Simulation summary

At the HSE06@PBE level, the (100) surface plane of aluminum tantalate (AlTaO4) (C2/m, no. 12) (thickness t = 11.6 Å) shows an IP of 8.9 eV.
According to SevenNet-0 (machine-learned potential), B1 aluminum nitride has a frequency of the highest optical mode at Γ in the computed cell of 713.5 1/cm.
In the lab, Au (fcc, Fm-3m) shows a mean surface energy of 1.4 J/m² (solid surface tension). According to PBEsol, the (111) surface plane of gold (Au) (thickness t = 7.1 Å) has an E_surf of 1.0 J/m².
At the PBE level, PdNiGeSi(100) (Pmn21, no. 31) (thickness t = 5.2 Å) shows a DOS near EF (about ±0.2 eV) of 0.421 states/eV per atom.
At the PBEsol level, the (001) surface plane of argutite (germanium dioxide) (thickness t = 5.8 Å) shows a mean nearest-neighbour distance of 1.811 Å and a shortest interatomic distance of 1.811 Å.
At the PBE+D3(BJ) level, Pb-site Al (Al_Pb) in TiPb2S6 (P-3m1, no. 164) (sublattice concentration 1/8) (remark: doubtful: the moment doesn't fit the electron count, so bands are partly filled on this k-mesh) shows a calculated energy separation between the highest filled and lowest empty states of 0.000 eV.
At the PBE level, ordered AlP0.5As0.5 (R3m, no. 160) shows an a-axis lattice constant of 3.971 Å and a unit cell dimension c of 19.46 Å.
At the r2SCAN level, B2Te5(100) (I4/m, no. 87) (thickness t = 3.8 Å) shows a shortest interatomic distance of 2.260 Å.
According to MACE-MPA-0 (machine-learned potential), Ta5NbAs2P4 (Cm, no. 8) has a transverse elastic wave velocity in the polycrystal of 3.380 km/s and a θD from elastic constants of 442.1 K.
According to PBE, WRuO4 (Cmmm, no. 65) has a minimum optical phonon frequency ω_min at the Γ point (imaginary modes negative) of 131.3 1/cm.
At the PBEsol level, the (11-20) surface of R8 Ge (R-3) (16.0 Å film, hydrogen-capped) shows an E_surf with the bulk solid and H2 molecules as reference states of 0.505 J/m².
According to r2SCAN, neutral antisite Al on the As sublattice (Al_As) (next to 1 Al and 3 Ga) in GaAl5N3As3 (P3m1, no. 156) (48-atom supercell, elemental reference states) has a formation enthalpy of 1.8 eV.
According to r2SCAN, a neutral In-site vacancy (V_In) (next to 4 P) in In6P4SbAs (C222, no. 21) (calculated in a cell of 24 atoms) has an average outward relaxation of the first-neighbor shell around the defect of -0.078 Å and a maximum host-atom displacement Δr_max of 0.119 Å.
At the PBEsol level, Cd-site In (In_Cd) (site 6 of 8) in ordered CdSe0.375Te0.625 (Pm, no. 6) (dopant: In, 6.25%) (remark: doubtful) shows a total magnetization of the cell of 0.243 μ_B and a largest on-site spin moment of 0.032 μ_B.
At the PBEsol level, the (100) surface of Ti3Nb (I4/mmm) (5.9 Å film) shows a DOS near EF (about ±0.2 eV) of 1.679 states/eV per atom.
At the MACE-MPA-0 (machine-learned potential) level, ordered GaAs0.2Sb0.8(100) (Imm2, no. 44) (thickness t = 6.5 Å) shows an E_surf of 0.4 J/m².
At the MACE-MPA-0 (machine-learned potential) level, Te-site P (P_Te) (next to 1 Cd and 3 Zn) in CdZn5S3Te3 (P3m1, no. 156) (sublattice concentration 1/9) shows a ΔE_sub of 0.3 eV.
According to PBEsol, K2PdBrCl3 (Amm2, no. 38) has an average distance from Br to the nearest atom of 2.416 Å.
As measured, undoped LiCl (NaCl structure, Fm-3m) has a band gap of 9.4 eV. According to WC, a neutral Cl interstitial in LiCl (Immm) (under +1.5% of biaxial strain in the (110) plane, 54-atom cell) (remark: doubtful) has a calculated widest gap in the density of states around EF of 3.829 eV and a calculated energy separation between the highest filled and lowest empty states of 0.000 eV.
According to PBE+D3(BJ), ZrPtSe4 (P2/m, no. 10) has an E_form of -0.8 eV per atom.
At the r2SCAN0 level, Mn-site Al (Al_Mn) in manganese thiochromite (MnCr2S4) (I41/amd, no. 141) (sublattice concentration 1/4) (remark: doubtful: the moment doesn't fit the electron count, so bands are partly filled on this k-mesh) shows a calculated widest gap in the density of states around EF of 1.691 eV, a calculated energy separation between the highest filled and lowest empty states of 0.000 eV, a total magnetization of the cell of 9.5 μ_B and a largest on-site spin moment of 4.462 μ_B.
At the PBEsol level, neutral antisite In on the Ga sublattice (In_Ga) (next to 1 N) in InGaNAs (P3m1, no. 156) (32-atom supercell, elemental reference states) (remark: doubtful) shows a formation enthalpy of 1.1 eV.
At the r2SCAN+D3(BJ) level, Ga-site Pb (Pb_Ga) in ordered In0.75Ga0.25P (P-43m, no. 215) (sublattice concentration 1/4) (remark: doubtful: it includes the strain energy of another functional's geometry) shows a ΔE_sub of 1.9 eV.
In experiments on Bi2Te3 (R-3m), the formation enthalpy is -18.75 kcal/mol (298 K, thermochemical measurement). At the PET-MAD-S 1.6+D3(BJ) (machine-learned potential) level, bismuth telluride (Bi2Te3) (R-3m, no. 166) shows an E_form of -0.3 eV per atom.
According to r2SCAN, wurtzite aluminum arsenide(11-20) (P63mc, no. 186) (thickness t = 6.1 Å) (remark: doubtful: it includes the strain energy of another functional's geometry) has an E_surf of 0.8 J/m².
According to MACE-MPA-0 (machine-learned potential), In-site Si (Si_In) in ordered In0.5Ga1.5O3 (R3, no. 146) (sublattice concentration 1/4) has a ΔE_sub of -1.9 eV.
According to PW91, the (010) surface of Ca2Ge2Se3Te3 (Cm) (9.6 Å film) (remark: doubtful: it includes the strain energy of another functional's geometry) has an E_surf of 0.1 J/m².
According to PET-OMat-S (machine-learned potential), ordered Sn0.5Si0.5C(11-20) (R3m, no. 160) (thickness t = 5.0 Å) has an E_surf of 1.8 J/m².
According to PBEsol, ordered GaP0.5As0.5(100) (Pmn21, no. 31) (thickness t = 3.9 Å) has an electron affinity χ of 3.8 eV.
According to PBE, a sheet of WMoO6 (Amm2) (1 layer) (remark: doubtful) has a work function φ of 8.0 eV.
According to r2SCAN, Co-site Au (Au_Co) in La2FeCoSi2 (P-4m2, no. 115) (sublattice concentration 1/4) (remark: doubtful: it includes the strain energy of another functional's geometry) has a ΔE_sub of 0.5 eV.
Experimentally, LaIrP (I41md) has a = 4.149, c = 14.278 Å (X-ray diffraction). According to PBEsol, LaIrP (I41md) has an a-axis lattice constant of 4.118 Å and a unit cell dimension c of 14.21 Å.